Calculated properties

cassiterite (SnO2) / B3LYP / theoretical direct gap E_g^dir 2.83 eV; vs observed: band gap = 3.6 eV (n-type)
ZnGa2O4 spinel / BLYP / total (electronic + ionic) dielectric constant 12.7; vs observed: static permittivity = 11.3 (single crystal, capacitance)
C-type Sc2O3 / PBE+D3 / enthalpy of formation -3.63 eV/atom; vs observed: formation enthalpy = -1906.7 kJ/mol (298 K)
Ba2GdInTe5 in Cmc21, no. 36 / r²SCAN / enthalpy of formation -1.57 eV/atom
beta-K2SO4-type Tl2SeO4 / PBE (remark: it relaxed far from the starting structure) / enthalpy of formation -0.83 eV/atom; vs observed: formation enthalpy = -151 kcal/mol (298 K)
zinc-blende AlAs / revPBE / total (electronic + ionic) dielectric constant 11.5; vs observed: static permittivity = 10.06 (300 K)
Ta4AlC3 MAX phase / LDA / length of lattice vector a 3.093 Å / c-axis length 23.885 Å; vs observed: a = 3.11, c = 24.12 Å (α (413 MAX phase))
olivine-type Tm2ZnS4, r2SCAN-optimized structure / HSE06 (remark: 4f levels left out) / theoretical band-gap energy 3.37 eV; vs observed: band gap = 3.6 eV (olivine type)
TiBr4 in Pa-3, no. 205 / HSEsol / length of lattice vector a 11.498 Å; vs observed: a = 11.27 Å (D1_1 (SnI4 type), diffraction)
Na5Al3F14 in P4/mnc, no. 128 / optB86b-vdW / theoretical band-gap energy 6.80 eV
A-type Pr2O3 / optB88-vdW / length of lattice vector a 3.896 Å / c-axis length 6.093 Å; vs observed: a = 3.859, c = 6.008 Å (trigonal)
1T-TiSe2 in P-3m1 / r2SCANh / bulk modulus K 27 GPa
Sc5Si3 in P63/mcm / B3LYP / enthalpy of formation -0.76 eV/atom; vs observed: formation enthalpy = -719.1 kJ/mol (solute-solvent drop calorimetry at 1473 K)
orthorhombic GdFeO3 / PBE+D3 / rigidity modulus μ of the isotropic aggregate 71.3 GPa / isotropic Young's modulus 188 GPa / polycrystalline Poisson's ratio ν 0.318 / c11 262 GPa / c12 141 GPa / c13 131 GPa
Cu2ZnSnSe4 in I-42m, no. 121 / r2SCAN+rVV10 / enthalpy of formation -0.46 eV/atom; vs observed: Cu2ZnSnSe4 (I-4): formation enthalpy = -391.91 kJ/mol (298 K, calorimetry from elements)
ZrCl4 in P2/c / r2SCAN+rVV10 / V/N 27.2 Å^3/atom; vs observed: volume = 27.82 Å³/atom (diffraction)